Computed values

## ZnMgO2 in P3m1, no. 156, (0001) biaxial strain, ε = +3%
HSE06@PBE results
calculated Eg: 3.54 eV
expt.: ZnMgO2 (alloy, P63mc): band gap 4.5 eV (film)